Calculated properties

Within revPBE+D3, zincblende cadmium selenide is found to have an elastic constant C33 of 59.3 GPa, an elastic constant C44 of 18.9 GPa and an elastic constant C66 of 18.9 GPa.
CsSbSe₂ (P2₁/c) was studied in DFT (r2SCAN), where its lattice constant a equals 7.833 Å, its lattice constant b equals 10.288 Å, its lattice constant c equals 7.494 Å and its cell angle β equals 102.21 degrees.
triclinic silver dimolybdate was studied in B3LYP (remark: it relaxed far from the starting structure), where its computed band gap equals 3.79 eV. Experimentally, it has a band gap of 2.63 eV (diffuse reflectance).
cubic Laves phase Co₂Sc was studied in r2SCAN+D4, where its energy of formation equals -0.28 eV/atom. When Co2Sc (Fd-3m) is measured, the formation enthalpy is -0.3368 eV/atom (powder, direct synthesis calorimetry).